First-principles data

Formula & Symmetry & System & Functional & Remark & Result & lab value \\
\hline
Sr₂Pb₂ZrSnTi₂O₁₂ & I4mm & - & DFT (PBEsol) & doubtful & hole mass (harmonic mean over directions) 1.539 m_e & - \\
AlBN₂ & Pmc2₁ & neutral Hᵢ center, supercell size: 64 atoms, reference: pure elements & r2SCAN+D3(BJ) & - & formation energy 3.37 eV & - \\
CdSnO₃ (cadmium metastannate) & R32 & - & AM05 & doubtful: the gap is so narrow that the bands may be inverted & electron effective mass 0.13 m_e & - \\
Au₄NI(1 0 0) slab & I4̄m2 & d_slab = 14.4 Å & r2SCAN meta-GGA & - & density of states within about 0.2 eV of the Fermi level 0.105 states/eV per atom & - \\
Bi2S3 & R-3m & sheet, 2 layers & DFT (PBEsol) & - & ionization potential 6.07 eV & - \\
lithium gold phosphide (Li₂AuP) & P6₃/mmc & Mg(Au) center, 25% Mg doping & DFT (PBE) & - & density of states within about 0.4 eV of the Fermi level 0.139 states/eV per atom & - \\
GaAlS3 & Cm & - & DFT (PBEsol) & without LO-TO splitting & highest zone-center phonon 471 cm-1 & - \\
Ga3Al2As2P3 & Cm & - & PBE+D3(BJ) & - & hole mass (harmonic mean over directions) 0.224 m_e; energy of mixing from Ga3Al2P5 and Ga3Al2As5 in the Cm structure 11.80 meV/atom & - \\
lithium niobium bismuth oxide (Li₂NbBiO₆) & R3̄ & - & r2SCAN meta-GGA & - & electron effective mass 0.62 m_e & - \\
In3GaAs4 & Amm2 & - & DFT (PBEsol) & - & calculated gap between filled and empty levels 0.000 eV & - \\
In₂SeS & R3m & 2D form, thickness of 2 layers & PBE+D3(BJ) & doubtful & ionization potential 6.02 eV & - \\
calcite CaCO3 & R-3c & - & PBEsol+D3 & - & calculated band gap 4.94 eV & - \\
Si₄Ge₃Sn & Cm & - & DFT (PBEsol) & - & lattice constant a 14.80 Å; lattice constant b 3.987 Å; lattice constant c 6.884 Å & - \\
Bi₂Te₂Se & R3̄m & 2D form, thickness of 3 layers & PBE+D3(BJ) & - & mean distance to the nearest neighbour 3.055 Å; height between the outermost atoms 27.08 Å; mean spacing of the layers 9.927 Å & - \\
BeZn3S3Se & P3m1 & (11-20) surface, 3.7 Å film & HSE03 & - & calculated band gap 4.28 eV & - \\
TiVSi4 & Amm2 & W substituting for V, 1 in 6 & r2SCAN meta-GGA & - & density of states within about 0.4 eV of the Fermi level 0.456 states/eV per atom & - \\
hafnium titanium nitride (HfTiN₂) & C2/m & - & DFT (PBE) & doubtful: it includes the strain energy of another functional's geometry & formation energy -1.82 eV/atom & - \\
CdAl₂Se₄ (cadmium aluminum selenide) & I4₁/amd & Zn(Cd) center, 1 of 4 replaced & DFT (PBEsol) & - & lattice constant a 7.608 Å; lattice constant c 10.75 Å; mean distance from the doped site to its 4 nearest neighbours 2.473 Å; change in volume per atom -1.779 % & - \\
Sb₂SSeTe & R3m & neutral Te(S) center, supercell size: 35 atoms, reference: pure elements & DFT-LDA & doubtful: it includes the strain energy of another functional's geometry & formation energy 0.21 eV & - \\
MnP₂SnS₆ & C2 & 2D form, 1L & r2SCAN+rVV10 & - & magnetic moment 0.50 μB/atom & - \\
CrSi2 & I4/mmm & (110) surface, 13.1 Å film & PW91 & doubtful & work function 4.16 eV & CrSi2 (P6222): work function 3.7 eV \\
rock-salt scandium monoantimonide(0 0 1) slab & - & d_slab = 11.5 Å & DFT (PBEsol) & - & work function 4.33 eV & - \\
indium gallium arsenide (InGaAs₂) & P3m1 & neutral As(In) center, supercell size: 36 atoms, reference: pure elements & PBE+D3 & doubtful: it includes the strain energy of another functional's geometry & formation energy 1.27 eV & - \\
CuAu-ordered AlGaAs2 & P-4m2 & - & HSE06 hybrid DFT & doubtful: it includes the strain energy of another functional's geometry & energy of mixing from GaAs and AlAs in the F-43m structure 2.659 meV/atom & - \\
tantalum rhenium sulfide (TaReS₄) & Pm & 2D form, 1L & DFT-LDA & - & electron affinity 4.36 eV & - \\
Ta₃Nb₃C₂N₄ & Pm & O(N) center (site 4 of 4), 25% O doping & DFT (PBE) & - & lattice constant a 5.215 Å; lattice constant b 5.870 Å; lattice constant c 5.315 Å; mean distance from the doped site to its 5 nearest neighbours 2.192 Å; change in volume per atom 0.005 % & - \\
CdI2-type tin(IV) selenide & - & - & PBEsol+D3(BJ) & - & volume 24.4 Å³/atom & volume 25.73 Å³/atom (diffraction) \\
titanium gallium oxide (TiGaO₃) & R3c & - & DFT (PBEsol) & - & density 5.417 g/cm³; mean distance to the nearest neighbour 1.940 Å; lattice constant a 5.086 Å; lattice constant c 13.60 Å; mean distance from Ga to its 6 nearest neighbours 2.037 Å & - \\
ZnGeCl₆ & C2 & 2D form, thickness of 2 layers & HSE06@PBE & - & electron affinity 4.72 eV & - \\
osmium ruthenium iron carbide (OsRuFe₆C₈) & R3 & - & DFT (PBE) & doubtful: the gap is so narrow that the bands may be inverted & hole mass (harmonic mean over directions) 1.656 m_e & - \\
MoAl2 & P4/mmm & neutral Al vacancy, under +0.75% of biaxial strain in the (001) plane, 48-atom cell, Mo-rich & DFT (PBE) & - & formation energy 3.22 eV & - \\
corundum-type indium sulphide & - & Cd(In) center, 25% Cd doping & r2SCAN meta-GGA & - & calculated widest gap near the Fermi level 1.573 eV; calculated gap between filled and empty levels 0.000 eV & undoped In2S3 (β, I41/amd): band gap 2.0 eV (direct) \\